Simulation summary

1. Y<sub>5</sub>Sn<sub>3</sub> (No. 140): DFT-PBEsol calculated band gap 0.00 eV
2. Sr<sub>2</sub>AgGa (110) surface (No. 123), 5.4 Å thin film: DFT-HSE06 calculated band gap 0.00 eV
3. HfZr<sub>3</sub>Ni<sub>4</sub>Ga<sub>2</sub>Sb<sub>2</sub> (No. 5): DFT-HSE06 calculated band gap 0.71 eV
4. Ir<sub>6</sub>Zn<sub>5</sub>Ge (010) surface (No. 65), 12.7 Å thin film: HSEsol calculated band gap 0.00 eV
5. RuNi<sub>4</sub> (No. 71): r2SCAN-L calculated band gap 0.00 eV
6. SrZn<sub>2</sub>F<sub>6</sub> (No. 12): DFT-PBEsol calculated band gap 4.43 eV
7. BaPdGe (001) surface (No. 198), 10.1 Å thin film: DFT-PBEsol calculated band gap 0.00 eV
8. ZnIn<sub>2</sub>Se<sub>4</sub> (zinc indium selenide) (No. 8): HSE06+D3(BJ) calculated band gap 0.58 eV; vs lab value: ZnIn2Se4 (defect chalcopyrite, I-4): band gap = 1.82 eV (photoelectric)
9. Pd<sub>2</sub>Al (001) surface (No. 62), 15.6 Å thin film: DFT-HSE06 calculated band gap 0.00 eV
10. HfZrNb<sub>2</sub>Sn<sub>2</sub> (No. 42): DFT-HSE06 calculated band gap 0.00 eV
11. HfZr<sub>7</sub>N<sub>8</sub>O<sub>4</sub> (No. 44): DFT-HSE06 (remark: doubtful: two programs disagree under PBEsol) calculated band gap 2.74 eV
12. UIrSi<sub>3</sub> (No. 107): HSE12s calculated band gap 0.00 eV; vs lab value: band gap = 0 eV (a metal, no gap)
13. InAl<sub>3</sub>As<sub>3</sub>Sb (No. 160): DFT-HSE06 calculated band gap 1.24 eV
14. Ti<sub>4</sub>C<sub>2</sub>O (001) surface (No. 12), 4.6 Å thin film: DFT-PBEsol calculated band gap 0.00 eV
15. WRhNi<sub>2</sub> (No. 123): DFT-PBEsol calculated band gap 0.00 eV
16. Fr<sub>4</sub>OCl<sub>2</sub> (100) surface (No. 139), 14.5 Å thin film: r2SCAN+D4 calculated band gap 0.67 eV
17. AlBiSe (No. 11), two-dimensional crystal, thickness 1 layer: GAM calculated band gap 1.14 eV
18. Mg2RhAl3 (P63/mmc), (10-10) surface, 13.6 Å film: mTASK calculated band gap 0.00 eV
19. Zr<sub>3</sub>Fe<sub>2</sub>Ir (110) surface (No. 123), 4.5 Å thin film: DFT-HSE06 calculated band gap 0.00 eV
20. InGa3N2As2 (Cm), (010) surface, 3.6 Å film: HSE03 calculated band gap 2.48 eV
21. FeSi<sub>2</sub> (iron disilicide) (No. 225): PBEsol+DMFT calculated band gap 0.00 eV; vs lab value: FeSi2 (orthorhombic β, Cmce): band gap = 0.85 eV (298 K, direct)
22. Sn<sub>2</sub>S<sub>3</sub>Te (No. 26), two-dimensional crystal, thickness 1 layer: HSE06+D3(BJ) calculated band gap 0.52 eV
23. ScInAl (11-20) surface (No. 187), 7.0 Å thin film: N12-SX calculated band gap 0.00 eV
24. Cd<sub>5</sub>SSe<sub>2</sub>Te<sub>2</sub> (010) surface (No. 8), 4.4 Å thin film: DFT-HSE06 calculated band gap 2.79 eV